Task: estimate the AM05 result for LuIn3GaN5 (R3m, rhombohedral).
Answer: calculated band gap 0.32 eV

Task: estimate the DFT-PBEsol result for MoNiGe (P-6m2, hexagonal).
Answer: elastic constant C13 145.2 GPa, elastic constant C33 355.1 GPa, elastic constant C44 98.03 GPa, Poisson's ratio (Hill average) 0.327, longitudinal speed of sound in a polycrystal 6.009 km/s and transverse speed of sound in a polycrystal 3.048 km/s

Task: estimate the DFT-PBEsol result for SrB2ZrS3O3 (P1, triclinic).
Answer: volume 16.2 Å³/atom

Task: estimate the MACE-MPA-0 (machine-learned potential) result for Pb2Ge3C (Cm) (at 6 GPa) (remark: without LO-TO splitting).
Answer: top optical phonon 582 cm-1

Task: estimate the DFT-r2SCAN result for Sr2OS (R-3m).
Answer: lowest optical phonon at the zone centre (negative if imaginary) 102.7 cm⁻¹, mean lattice thermal conductivity at 300 K 3.276 W/(m K), lattice thermal conductivity across the c axis at 300 K 2.882 W/(m K), lattice thermal conductivity along the c axis at 300 K 4.062 W/(m K) and mean lattice thermal conductivity at 300 K with a single isotope of each element 3.283 W/(m K)

Task: estimate the r2SCAN+D3(BJ) result for Tl2O2ClI (Pmm2, orthorhombic) ((001) biaxial strain, ε = +3.6%).
Answer: volume 24.3 Å³/atom

Q: What does DFT-r2SCAN give for Sr2CdBiSb (Cmc21)?
A: The lowest optical phonon at the zone centre (negative if imaginary) is 44.51 cm⁻¹.

Q: What does DFT-r2SCAN give for TaO (P4/nmm, tetragonal) (at the lattice parameters of VO)?
A: The lowest optical phonon at the zone centre (negative if imaginary) is 168.2 cm⁻¹.

Q: What does SCAN+rVV10 give for Sn4S2TeSe (Pm, monoclinic)?
A: The mean electron mass is 0.34 m_e.

Q: What does DFT-PBEsol give for SrLa2TiO6 (R-3, rhombohedral) (remark: without LO-TO splitting)?
A: The top optical phonon is 656 cm-1.

Q: What does DFT-HSE06 give for CaIn4Bi2 (C2/m)?
A: The lowest optical phonon at the zone centre (negative if imaginary) is 35.78 cm⁻¹.

Q: What does BEEF-vdW give for Ni2AgSn (P6_3/mmc, hexagonal)?
A: The volume is 16.0 Å³/atom.

Q: What does PET-MAD-S 1.6 (machine-learned potential) give for ScSeF (P4/nmm, tetragonal)?
A: The shear modulus (Hill average) is 44.77 GPa, the Young's modulus (Hill average) is 117.5 GPa, the elastic constant C11 is 158.0 GPa, the elastic constant C12 is 99.40 GPa, the elastic constant C13 is 70.39 GPa and the elastic constant C33 is 149.2 GPa.

Q: What does PBEsol+DMFT give for CoSn2 (I4/mcm)?
A: The largest lasting moment of a d shell in the paramagnet is 0.183 μB, the largest instantaneous moment of a d shell is 1.392 μB and the mass enhancement of the quasiparticles is 1.359.

Q: What does PET-MAD-S 1.6 (machine-learned potential) give for CdZnSeTe (Pmm2, orthorhombic) ((001) biaxial strain, ε = +3%)?
A: The energy relative to the unstrained cell is 8.252 meV/atom and the mean in-plane stress, positive in tension is 1.528 GPa.

Task: estimate the DFT-HSE06 result for LiBiTi2O6 (P4mm, tetragonal).
Answer: calculated band gap 3.88 eV

Q: What does DFT (LDA) give for In2GaNSb2 (P3m1, trigonal) ((11-20) biaxial strain, ε = +1.5%)?
A: The density of states within about 0.2 eV of the Fermi level is 0.229 states/eV per atom, the energy relative to the unstrained cell is 3.564 meV/atom and the mean in-plane stress, positive in tension is 1.494 GPa.

Task: estimate the rMS-RPBEl result for Ti2MnRu (Fm-3m, cubic).
Answer: net moment 0.10 μB/atom

Task: estimate the PET-MAD-S 1.6 (machine-learned potential) result for KNa2Sb (Fm-3m) (+1.6% biaxial strain in the (001) plane).
Answer: energy relative to the unstrained cell 1.517 meV/atom and mean in-plane stress, positive in tension 0.541 GPa

Q: What does PET-MAD-S 1.6 (machine-learned potential) give for Cd4HgTe5 (Imm2)?
A: The energy of formation is -0.51 eV/atom.

Q: What does DFT-HSE06 give for CsLiCdTe2 (I-4m2, tetragonal)?
A: The calculated smallest direct gap is 2.369 eV.

Q: What does WC give for HfRuRhIn (F-43m, cubic) (remark: without LO-TO splitting)?
A: The top optical phonon is 198 cm-1.

Q: What does DFT-PBEsol give for NbNi8 (I4/mmm, tetragonal) (remark: without LO-TO splitting)?
A: The top optical phonon is 286 cm-1.

Q: What does DFT-PBEsol give for Ge2N2O (Imm2, orthorhombic) ((001) biaxial strain, ε = +0.8%)?
A: The energy relative to the unstrained cell is 1.122 meV/atom and the mean in-plane stress, positive in tension is 1.675 GPa.

Q: What does MACE-MPA-0 (machine-learned potential) give for TaMoCo2 (Pmmm, orthorhombic)?
A: The shear modulus (Hill average) is 75.04 GPa, the Young's modulus (Hill average) is 203.5 GPa, the Poisson's ratio (Hill average) is 0.356, the longitudinal speed of sound in a polycrystal is 5.277 km/s, the transverse speed of sound in a polycrystal is 2.494 km/s and the elastic Debye temperature is 350.2 K.

Task: estimate the SevenNet-l3i5 (machine-learned potential) result for WTiSi3C5 (P3m1, trigonal) (ε_[11-20] = -0.8%, uniaxial).
Answer: lowest optical phonon at the zone centre (negative if imaginary) 54.52 cm⁻¹

In the lab, unstrained ZrSiO4 (I41/a) shows a volume of 10.09 Å³/atom (diffraction).
Task: estimate the DFT-PBEsol result for scheelite-type ZrSiO4 ((001) biaxial strain, ε = +2.4%).
Answer: volume 10.0 Å³/atom

Q: What does optB88-vdW give for Ba2RhPd (R3m) (+2.25% uniaxial strain along [1-100], other dimensions held)?
A: The density of states within about 0.2 eV of the Fermi level is 0.710 states/eV per atom and the mean Fermi velocity is 2.476 10⁵ m/s.

Task: estimate the DFT-PBEsol result for Co2HfSi2 (I4/mmm, tetragonal) (+1.2% [100]/[001] shear strain).
Answer: calculated band gap 0.00 eV

Task: estimate the DFT-PBEsol result for Ti3V2CrN6 (C2/m, monoclinic).
Answer: calculated band gap 0.00 eV

Q: What does DFT-r2SCAN give for Cu3Al5 (Amm2, orthorhombic)?
A: The electron-phonon coupling constant λ is 0.357 and the electrons' mean free path at 300 K is 13.32 nm.

Q: What does PET-OMAD-S (machine-learned potential) give for WTa2Al (P4_2/mmc, tetragonal) (remark: doubtful: the cell is unstable against strain in DFT)?
A: The elastic constant C44 is 68.57 GPa, the Poisson's ratio (Hill average) is 0.306, the longitudinal speed of sound in a polycrystal is 4.607 km/s, the transverse speed of sound in a polycrystal is 2.437 km/s and the elastic Debye temperature is 319.4 K.